{"compound": "ordered Ta0.75Nb0.25C", "space_group": "Pm-3m", "method": "PBE+SOC", "computed band gap [eV]": 0.00}
{"compound": "ZrCu", "space_group": "Pm-3m", "system": "-1.5% biaxial strain in the (001) plane", "method": "r2SCAN meta-GGA", "cell volume per atom [Å³/atom]": 17.2}
{"compound": "CoNiSi", "space_group": "P63/mmc", "system": "in the unit cell of PdNiSi", "method": "GGA-PBEsol", "net magnetization [μ_B/atom]": 0.11}
{"compound": "ordered ZrS1.5Se0.5", "space_group": "P3m1", "method": "GFN1-xTB (tight binding)", "remark": "doubtful: it relaxed to a cell whose proportions differ from the given one's by over 8%", "cell volume per atom [Å³/atom]": 21.8}
{"compound": "ordered PtSi0.5Ge0.5", "space_group": "Pmc21", "system": "uniaxial strain ε = -0.75% along [100]", "method": "GGA-PBEsol", "electronic density of states near the Fermi level (within about 0.2 eV) [states/eV per atom]": 0.234}
{"compound": "HgPb3STe3", "space_group": "Pmm2", "method": "DFT-LDA", "remark": "without LO-TO splitting", "highest-frequency Γ mode without LO–TO splitting [cm^-1]": 222}
{"compound": "FePtB2", "space_group": "Imma", "method": "GGA-PBE", "electronic density of states near the Fermi level (within about 0.2 eV) [states/eV per atom]": 0.531, "electron spin polarization in an energy window around EF [%]": -50.86, "largest on-site spin moment [Bohr magnetons]": 0.775}
{"compound": "SrAl2PbO6", "space_group": "I-42m", "system": "in the unit cell of SrAl2TiO6", "method": "PBE+U", "computed smallest direct gap [eV]": 0.156}
{"compound": "zinc-blende Si0.5Ge0.5", "system": "uniaxial strain ε = -2% along [111]", "method": "GFN1-xTB (tight binding)", "strain energy per atom [meV atom⁻¹]": 3.540, "stress along the uniaxial loading direction (positive for tension) [GPa]": -2.473}
{"compound": "AgAl", "space_group": "Cmmm", "system": "at 5 GPa", "method": "r2SCAN meta-GGA", "electronic density of states near the Fermi level (within about 0.2 eV) [states/eV per atom]": 0.239, "Fermi-surface average of vF [10⁵ m/s]": 10.68}
{"compound": "Zr4CoAg", "space_group": "I422", "method": "GGA-PBEsol", "formation energy from the elements [eV atom⁻¹]": -0.08}
{"compound": "CsCl-type cobalt monosilicide", "space_group": "Pm-3m", "method": "DFT-LDA", "remark": "doubtful", "net magnetization [μ_B/atom]": 0.14}
{"compound": "beta-strontium disilicide", "space_group": "I41/amd", "system": "uniaxial strain ε = +2.4% along [001]", "method": "GGA-PBEsol", "cell volume per atom [Å³/atom]": 22.3, "observed": "unstrained SrSi2 (I41/amd): volume 22.63 Å³/atom (diffraction)"}
{"compound": "B2 lithium fluoride", "method": "GW (G₀W₀@PBE)", "computed band gap [eV]": 12.02, "observed": "LiF (rock-salt, Fm-3m): band gap 14.0 eV (approximate)"}
{"compound": "Li2PdO2", "space_group": "Immm", "system": "uniaxial strain ε = -0.75% along [010]", "method": "r²SCAN+rVV10", "strain energy per atom [meV atom⁻¹]": 0.342, "stress along the uniaxial loading direction (positive for tension) [GPa]": -1.033}
{"compound": "ordered AlSe0.5S0.5", "space_group": "P-6m2", "method": "PBE+D3(BJ)", "hole effective mass (harmonic mean over directions) [m_e]": 0.508}
{"compound": "Pd2Cu2InGa", "space_group": "P-6m2", "method": "GGA-PBE", "theoretical density [g/cm³]": 9.644, "nearest-neighbor distance averaged over all atoms [angstrom]": 2.577, "unit-cell edge length a [angstrom]": 4.329, "lattice parameter c [angstrom]": 5.564, "mean bond length between the Pd site and its 14 nearest neighbours [angstrom]": 2.849}
{"compound": "SrMgS2", "space_group": "P4/mmm", "system": "on the lattice of SrMgSe2", "method": "PBE0@PBE", "computed smallest direct gap [eV]": 2.739}
{"compound": "BiGaO3", "space_group": "P63/mmc", "system": "3 GPa", "method": "HSE06@PBE", "computed smallest direct gap [eV]": 3.009}
{"compound": "ordered Cd0.5Hg0.5Te", "space_group": "P3m1", "system": "-3% uniaxial deformation along [11-20], cell otherwise fixed", "method": "PET-OMAD-S (machine-learned potential)", "remark": "without LO-TO splitting", "highest-frequency Γ mode without LO–TO splitting [cm^-1]": 153}
{"compound": "nickel oxide", "space_group": "P42/mmc", "method": "DFT-LDA", "cell volume per atom [Å³/atom]": 9.2, "observed": "NiO (Fm-3m): volume 9.12 Å³/atom (diffraction)"}
{"compound": "GaAlNAs", "space_group": "P3m1", "system": "-1.6% biaxial strain in the (0001) plane", "method": "RPBE", "computed band gap [eV]": 0.00}
{"compound": "GeHf5N8", "space_group": "Pm", "method": "PET-OMAD-S+D3(BJ) (machine-learned potential)", "remark": "without LO-TO splitting", "highest-frequency Γ mode without LO–TO splitting [cm^-1]": 886}
{"compound": "GeGa4Te7", "space_group": "P-3m1", "method": "DFT-LDA", "remark": "without LO-TO splitting", "highest-frequency Γ mode without LO–TO splitting [cm^-1]": 178}